Calculated properties

At the hybrid DFT (HSE06) level, Mg2ThS4 (Cmmm) shows a calculated electronic band gap of 3.13 eV.
According to BEEF-vdW, BaLa$_{2}$Ni (R3m) has a mean atomic volume of 38.3 A^3/atom.
At the DFT-PBEsol level, RuPd$_{2}$NiGe$_{2}$ (P$\bar{4}$m2) shows a bulk modulus B$_{0}$ of 187 GPa.
At the DFT (r2SCAN) level, K2CaTiS4 (P2/m) shows a softest optical mode frequency at q = 0 (negative if unstable) of -141.4 cm-1.
At the DFT (r2SCAN) level, SrTiF$_{6}$ (R$\bar{3}$m) shows a CBM effective mass of 5.05 mₑ.
At the optB88-vdW level, Hg4SSeTe2 (I-42m) (+1.2% uniaxial strain along [110]) shows a mean atomic volume of 32.5 A^3/atom.
According to HSE12s, antiperovskite Sr$_{3}$NSb (Pm$\bar{3}$m) (-1% (001) biaxial strain) has a calculated minimum direct energy gap of 0.891 eV. Measurements on unstrained Sr3NSb (Pm-3m) find a band gap of 1.15 eV (powder, diffuse reflectance).
According to OFR2, Mg$_{3}$AlGaS$_{6}$ (R3m) has a directional harmonic mean hole mass ⟨1/m$_{h}$*⟩⁻¹ of 0.829 mₑ.
According to DFT-PBEsol, Cu$_{2}$MnTiS$_{2}$Se$_{2}$ (Fmm2) (remark: not the ground state) has a directional harmonic mean hole mass ⟨1/m$_{h}$*⟩⁻¹ of 0.362 mₑ, a VRH shear modulus G of 15.07 GPa, a Hill-averaged Young's modulus of 42.44 GPa, a maximum atom-resolved spin moment of 3.956 μB, a ν$_{VRH}$ of 0.408 and a polycrystalline longitudinal elastic wave velocity v$_{l}$ of 4.544 km s⁻¹.
According to DFT (r2SCAN), RbBaSrO$_{6}$Br (R3m) has a CBM effective mass of 0.71 mₑ.
According to WC, CuHfSn (P63mc) (on the lattice of CuTiSn) has a calculated electronic band gap of 0.00 eV.
At the DFT-PBEsol level, YScIn$_{2}$N$_{4}$ (R$\bar{3}$m) shows a C$_{13}$ of 98.31 GPa, a C$_{33}$ of 328.8 GPa, a C$_{44}$ of 75.88 GPa, a ν$_{VRH}$ of 0.278, a polycrystalline longitudinal elastic wave velocity v$_{l}$ of 6.704 km s⁻¹ and a polycrystalline transverse sound velocity of 3.719 km s⁻¹.